LaRhGa4Si2 (P4/mmm), on the lattice of LaRhAl4Si2; HSE06; C33 151.5 GPa; C44 58.76 GPa; Hill-averaged Poisson ratio 0.348; isotropic aggregate VP 4.822 km s⁻¹; transverse acoustic velocity vT in polycrystalline form 2.329 km s⁻¹; Debye temperature from elastic constants 297.2 K
CsIrF6 (R-3m), +0.75% uniaxial strain along [0001]; r2SCAN; cell volume per atom 18 Å³ per atom
scandium(III) telluride (Fddd, #70), +3.6% shear, axes [100] and [001]; HSE06; average nearest-neighbor distance ⟨dNN⟩ 2.887 Å; d_min(Te–first shell) 2.879 Å; longest Te–X distance (X = first-shell neighbor) 3.000 Å
Mn2Rh3Sb (P-3m1); PET-OMat-S (machine-learned potential); lowest q = 0 optical phonon frequency ν_opt (minus sign if imaginary) 117.4 1/cm
Co2PdSiO4 (Fmm2), -1.5% biaxial strain in the (001) plane; MACE-MPA-0 (machine-learned potential); cell volume per atom 12 Å³ per atom
Zn4HgMg3S8 (P3m1, #156); HSE06; E_f -1.1 eV atom⁻¹
IrSr3O6 (Fm-3m, #225); TPSS (remark: doubtful: it includes the strain energy of another functional's geometry); E_f -2.0 eV atom⁻¹
NaCl-type mercuric oxide; rev-vdW-DF2; cell volume per atom 15 Å³ per atom [experiment: HgO (Imm2): volume 16.13 Å³/atom (diffraction)]